Computed values

PET-OMAD-S (machine-learned potential) predicts that rhombohedral germanium monotelluride (at 3 GPa) (remark: without LO-TO splitting) has a maximum zone-center phonon frequency (no LO-TO splitting) of 55 cm-1. Experiment gives GeTe (rhombohedral ferroelectric, R3m) at ambient pressure a highest zone-centre phonon of 127 cm⁻¹ (Raman scattering).